{"formula": "MnCsO4", "sg": "Pnma", "xc": "r2SCAN", "frequency-pressure slope of the highest phonon mode [cm-1/GPa]": 2.9, "Grüneisen parameter of the highest-frequency mode": 0.05, "lowest mode Grüneisen parameter γi, excluding modes below 50 cm-1": -0.01, "bulk modulus [GPa]": 16}
{"formula": "Ga2Ti6C", "sg": "P4/mmm", "xc": "r2SCAN", "frequency-pressure slope of the highest phonon mode [cm-1/GPa]": 7.1, "Grüneisen parameter of the highest-frequency mode": 1.38, "lowest mode Grüneisen parameter γi, excluding modes below 50 cm-1": 0.9, "bulk modulus [GPa]": 136}
{"formula": "VGaO4", "sg": "C2/m", "xc": "r2SCAN", "frequency-pressure slope of the highest phonon mode [cm-1/GPa]": 3.2, "Grüneisen parameter of the highest-frequency mode": 0.50, "bulk modulus [GPa]": 151}
{"formula": "Cr2HoSi2", "sg": "I4/mmm", "xc": "r2SCAN", "frequency-pressure slope of the highest phonon mode [cm-1/GPa]": 6.3, "Grüneisen parameter of the highest-frequency mode": 1.57, "lowest mode Grüneisen parameter γi, excluding modes below 50 cm-1": 1.2, "bulk modulus [GPa]": 103}
{"formula": "BeMgSi2P4", "sg": "I-4", "xc": "r2SCAN", "frequency-pressure slope of the highest phonon mode [cm-1/GPa]": 8.2, "Grüneisen parameter of the highest-frequency mode": 1.39, "lowest mode Grüneisen parameter γi, excluding modes below 50 cm-1": -1.2, "bulk modulus [GPa]": 88}
{"formula": "Ti3ZrPb4O12", "sg": "I4mm", "xc": "r2SCAN", "frequency-pressure slope of the highest phonon mode [cm-1/GPa]": 0.0, "Grüneisen parameter of the highest-frequency mode": 0.00, "bulk modulus [GPa]": 53}
{"formula": "ZrHfO4", "sg": "Cmmm", "xc": "r2SCAN", "frequency-pressure slope of the highest phonon mode [cm-1/GPa]": 5.4, "Grüneisen parameter of the highest-frequency mode": 1.47, "lowest mode Grüneisen parameter γi, excluding modes below 50 cm-1": -8.2, "bulk modulus [GPa]": 216}
{"formula": "Ti3GeO8", "sg": "C222", "xc": "r2SCAN", "frequency-pressure slope of the highest phonon mode [cm-1/GPa]": 5.6, "Grüneisen parameter of the highest-frequency mode": 1.32, "lowest mode Grüneisen parameter γi, excluding modes below 50 cm-1": -5.4, "bulk modulus [GPa]": 196}
{"formula": "AgCu3F6", "sg": "C2/m", "xc": "r2SCAN", "frequency-pressure slope of the highest phonon mode [cm-1/GPa]": 11.0, "Grüneisen parameter of the highest-frequency mode": 1.11, "lowest mode Grüneisen parameter γi, excluding modes below 50 cm-1": -1.5, "bulk modulus [GPa]": 49}
{"formula": "PX-phase TiPbO3", "measured": "TiPbO3 (P4mm): bulk modulus = 81.56 GPa", "xc": "r2SCAN", "frequency-pressure slope of the highest phonon mode [cm-1/GPa]": 4.8, "Grüneisen parameter of the highest-frequency mode": 0.35, "lowest mode Grüneisen parameter γi, excluding modes below 50 cm-1": -0.16, "bulk modulus [GPa]": 61}
{"formula": "double perovskite RhMgLa2O6", "xc": "r2SCAN", "frequency-pressure slope of the highest phonon mode [cm-1/GPa]": 7.1, "Grüneisen parameter of the highest-frequency mode": 1.64, "lowest mode Grüneisen parameter γi, excluding modes below 50 cm-1": -1.62, "bulk modulus [GPa]": 155}
{"formula": "chalcopyrite GaInP2", "sg": "I-42d", "xc": "r2SCAN", "frequency-pressure slope of the highest phonon mode [cm-1/GPa]": 7.0, "Grüneisen parameter of the highest-frequency mode": 1.45, "lowest mode Grüneisen parameter γi, excluding modes below 50 cm-1": -0.9, "bulk modulus [GPa]": 77}
{"formula": "Ni3O8", "sg": "R-3", "xc": "r2SCAN+U", "frequency-pressure slope of the highest phonon mode [cm-1/GPa]": 0.6, "Grüneisen parameter of the highest-frequency mode": 0.07, "lowest mode Grüneisen parameter γi, excluding modes below 50 cm-1": 0.07, "bulk modulus [GPa]": 124}
{"formula": "CrRb3F7", "sg": "P4/mbm", "xc": "r2SCAN+U", "frequency-pressure slope of the highest phonon mode [cm-1/GPa]": 6.8, "Grüneisen parameter of the highest-frequency mode": 0.31, "lowest mode Grüneisen parameter γi, excluding modes below 50 cm-1": 0.22, "bulk modulus [GPa]": 29}
{"formula": "AlHf3N", "sg": "Cmcm", "measured": "AlHf3N (phase not stated): bulk modulus = 149 GPa (ceramic)", "xc": "r2SCAN", "frequency-pressure slope of the highest phonon mode [cm-1/GPa]": 4.7, "Grüneisen parameter of the highest-frequency mode": 1.43, "lowest mode Grüneisen parameter γi, excluding modes below 50 cm-1": 0.8, "bulk modulus [GPa]": 162}
{"formula": "YAsS", "sg": "Pnma", "xc": "r2SCAN", "frequency-pressure slope of the highest phonon mode [cm-1/GPa]": 2.7, "Grüneisen parameter of the highest-frequency mode": 0.82, "bulk modulus [GPa]": 88}
{"formula": "AlInCu2Te4", "sg": "I-4", "xc": "r2SCAN+rVV10", "frequency-pressure slope of the highest phonon mode [cm-1/GPa]": 7.6, "Grüneisen parameter of the highest-frequency mode": 1.39, "lowest mode Grüneisen parameter γi, excluding modes below 50 cm-1": -1.6, "bulk modulus [GPa]": 55}
{"formula": "VOF3", "sg": "P21/c", "xc": "r2SCAN+rVV10", "frequency-pressure slope of the highest phonon mode [cm-1/GPa]": 2.8, "Grüneisen parameter of the highest-frequency mode": 0.05, "lowest mode Grüneisen parameter γi, excluding modes below 50 cm-1": -0.13, "bulk modulus [GPa]": 19}
{"formula": "SnGeO3", "sg": "R-3", "xc": "r2SCAN+rVV10", "frequency-pressure slope of the highest phonon mode [cm-1/GPa]": 4.9, "Grüneisen parameter of the highest-frequency mode": 0.18, "lowest mode Grüneisen parameter γi, excluding modes below 50 cm-1": -0.25, "bulk modulus [GPa]": 26}
{"formula": "BaRhGe3", "sg": "I4mm", "xc": "r2SCAN", "frequency-pressure slope of the highest phonon mode [cm-1/GPa]": 5.3, "Grüneisen parameter of the highest-frequency mode": 2.12, "lowest mode Grüneisen parameter γi, excluding modes below 50 cm-1": 1.2, "bulk modulus [GPa]": 85}
{"formula": "Ga7InO12", "sg": "P-1", "xc": "r2SCAN", "frequency-pressure slope of the highest phonon mode [cm-1/GPa]": 5.2, "Grüneisen parameter of the highest-frequency mode": 1.17, "lowest mode Grüneisen parameter γi, excluding modes below 50 cm-1": -0.95, "bulk modulus [GPa]": 173}
{"formula": "PtEuSi", "sg": "P213", "xc": "r2SCAN", "frequency-pressure slope of the highest phonon mode [cm-1/GPa]": 6.0, "Grüneisen parameter of the highest-frequency mode": 1.39, "lowest mode Grüneisen parameter γi, excluding modes below 50 cm-1": -0.2, "bulk modulus [GPa]": 93}
{"formula": "Ta3SnS6", "sg": "P63/mcm", "xc": "r2SCAN", "frequency-pressure slope of the highest phonon mode [cm-1/GPa]": 2.7, "Grüneisen parameter of the highest-frequency mode": 0.48, "lowest mode Grüneisen parameter γi, excluding modes below 50 cm-1": 0.2, "bulk modulus [GPa]": 67}
{"formula": "CeScSi-type TiGdGe", "xc": "r2SCAN", "frequency-pressure slope of the highest phonon mode [cm-1/GPa]": 3.9, "Grüneisen parameter of the highest-frequency mode": 1.36, "lowest mode Grüneisen parameter γi, excluding modes below 50 cm-1": 0.88, "bulk modulus [GPa]": 88}
{"formula": "cubic ScB12", "xc": "r2SCAN", "frequency-pressure slope of the highest phonon mode [cm-1/GPa]": 5.9, "Grüneisen parameter of the highest-frequency mode": 1.19, "lowest mode Grüneisen parameter γi, excluding modes below 50 cm-1": -0.27, "bulk modulus [GPa]": 224}
{"formula": "Ni3Si", "sg": "Pm-3m", "xc": "r2SCAN", "frequency-pressure slope of the highest phonon mode [cm-1/GPa]": 3.1, "Grüneisen parameter of the highest-frequency mode": 2.21, "lowest mode Grüneisen parameter γi, excluding modes below 50 cm-1": 2.21, "bulk modulus [GPa]": 241}
{"formula": "PrNi2", "sg": "Fd-3m", "xc": "r2SCAN", "frequency-pressure slope of the highest phonon mode [cm-1/GPa]": 6.0, "Grüneisen parameter of the highest-frequency mode": 3.32, "lowest mode Grüneisen parameter γi, excluding modes below 50 cm-1": 1.0, "bulk modulus [GPa]": 116}
{"formula": "Al2Sc6N", "sg": "Fm-3m", "xc": "r2SCAN", "frequency-pressure slope of the highest phonon mode [cm-1/GPa]": 7.8, "Grüneisen parameter of the highest-frequency mode": 1.34, "lowest mode Grüneisen parameter γi, excluding modes below 50 cm-1": 0.49, "bulk modulus [GPa]": 83}
{"formula": "freboldite (CoSe)", "xc": "r2SCAN", "frequency-pressure slope of the highest phonon mode [cm-1/GPa]": 3.8, "Grüneisen parameter of the highest-frequency mode": 1.73, "lowest mode Grüneisen parameter γi, excluding modes below 50 cm-1": 1.4, "bulk modulus [GPa]": 98}
{"formula": "ZrCuF6", "sg": "P-1", "xc": "r2SCAN", "frequency-pressure slope of the highest phonon mode [cm-1/GPa]": -13.0, "Grüneisen parameter of the highest-frequency mode": -0.19, "lowest mode Grüneisen parameter γi, excluding modes below 50 cm-1": -1.1, "bulk modulus [GPa]": 9.5}
{"formula": "beta-MoB2", "sg": "R-3m", "measured": "bulk modulus = 314 GPa (powder, synchrotron XRD in diamond anvil cell to 24.1 GPa)", "xc": "r2SCAN", "frequency-pressure slope of the highest phonon mode [cm-1/GPa]": 4.7, "Grüneisen parameter of the highest-frequency mode": 1.59, "lowest mode Grüneisen parameter γi, excluding modes below 50 cm-1": 1.12, "bulk modulus [GPa]": 309}
{"formula": "Ga4MgO7", "sg": "C2/c", "xc": "r2SCAN", "frequency-pressure slope of the highest phonon mode [cm-1/GPa]": 5.3, "Grüneisen parameter of the highest-frequency mode": 0.83, "lowest mode Grüneisen parameter γi, excluding modes below 50 cm-1": -4.6, "bulk modulus [GPa]": 126}